Crystal; Symmetry; Case; Functional; Remark; Result; expt.
Na2NbO4Ta; P-3m1; -; r2SCAN meta-GGA; -; compression modulus 167 GPa; -
Cu3NiO4; C2/m; -; r2SCAN+U; -; "G 34 GPa; Young's modulus of elasticity 95 GPa"; -
CdTe; P6422; -; AMSET without the carriers' screening of phonons (r2SCAN's bands fitted to HSE06's, with spin-orbit coupling); -; "relative contribution of polar optical phonons to hole scattering in the pure crystal at 600 K 96 %; ratio of the maximum p-type power factor along the best axis to the worst-axis power factor at the same carrier concentration (AMSET, 600 K) 2.5; AMSET best-axis power factor S²σ at optimal hole doping at 600 K 16.8 μW/(cm K²); σ (p = 10¹⁹ cm⁻³, 600 K, AMSET) 37 S/cm; μ_p from AMSET at 600 K and 10¹⁹ holes/cm³ 23 cm²/(V s)"; -
CrF6LiTl2; Fm-3m; -; HSE06 hybrid DFT; -; "calculated minimum direct band gap 4.61 eV; crystal density 6.72 g/cm³; energy above the lowest-energy combination of other phases 20 meV atom⁻¹"; -
SbScZr; I4/mmm; -; r2SCAN+rVV10; -; compression modulus 88 GPa; -
CaBeF4; I41/a; -; r2SCAN meta-GGA; -; net magnetization 0.00 μB per atom; -
In2O6W; P321; -; Meep, on r2SCAN with the gap of HSE06; -; "polarization extinction ratio (PER) of the wire grid at 248 nm 24.7 dB; WGP transmission T (λ = 248 nm) 36 %"; -
bismuth iridate pyrochlore; -; -; r2SCAN meta-GGA; -; compression modulus 205 GPa; -
Pt3Si2; R-3c; -; r2SCAN meta-GGA; -; "crystal density 13.78 g/cm³; cohesive energy 5.77 eV per atom; total density of states (TDOS) at E_F 0.428 per eV per atom"; -
Cu6Ge2Zn(30-32); P-62m; -; r2SCAN meta-GGA; -; work function 4.50 eV; -
C13Li2Si13; P3m1; -; DFT (PBEsol); -; "crystal density 3.00 g/cm³; energy above the lowest-energy combination of other phases 24 meV atom⁻¹"; -
GePd2Sr(10-14); R-3m; -; r2SCAN meta-GGA; -; surface energy per unit area 0.86 J/m²; -
LaNaPb4Se6(102); I4_1/amd; -; r2SCAN meta-GGA; -; surface energy per unit area 0.31 J/m²; -
ordered Ge0.75Si0.25O2; Immm; -; HSEsol; -; net magnetization 0.00 μB per atom; -
ordered Cd0.25Zn0.75Se; P6_3mc; -; HSE06 hybrid DFT; -; "calculated minimum direct band gap 2.19 eV; calculated band-gap energy (incl. SOC) 2.05 eV"; Cd0.25Zn0.75Se (alloy, F-43m): band gap 2.46 eV (film, 15 K, photoluminescence)
BrGeSi(0001); P-3m1; -; r2SCAN+rVV10; -; surface energy per unit area 0.12 J/m²; -
TiWRe2; R-3m; (0001) surface; r2SCAN meta-GGA; -; surface energy per unit area 3.57 J/m²; -
GaInSe3; R3m; -; r2SCAN meta-GGA; -; electronic part of the relative permittivity at the r²SCAN level 7.86; -
Cl6In2Si; Fm-3m; start: r²SCAN; G0W0 from r2SCAN; -; "smallest direct quasiparticle gap from G0W0 on top of r2SCAN 5.05 eV; energy difference between the lowest direct and fundamental quasiparticle gaps (G₀W₀, r²SCAN starting point) 0.85 eV"; -
NdCr(BO3)2; R-3; (10-14) surface; r2SCAN meta-GGA; 4f levels left out; valence band maximum below the vacuum level 5.41 eV; -
As3CdIn3Li3P3Zn2; Pmm2; carriers: both; HSE06 with spin-orbit coupling where it matters; -; effective mass of electrons 0.09 m_0; -
As2Ga4Se3Si2Te; P3m1; carriers: holes; PBEsol, with HSE06's band energies; -; "percentage of hole resistivity due to acoustic phonon scattering (rounded to the nearest 5%) 15 %; density of states effective mass m*_d of holes from HSE06 bands 0.46 m_0"; -
sodium vanadium trioxide; R-3; -; r2SCAN+rVV10; -; compression modulus 99 GPa; -
palladium ditelluride; Pa-3; -; r2SCAN meta-GGA; -; "electron-phonon-coupling-weighted log-average phonon energy 10.5 meV; r2SCAN London penetration depth λ_L in the clean limit 81 nm; intrinsic coherence length ξ_0 from r²SCAN 63 nm; r2SCAN superconducting gap anisotropy on the Fermi surface 58 %; λ_ep⟨(ħω)²⟩ with the r²SCAN functional 116 meV²"; -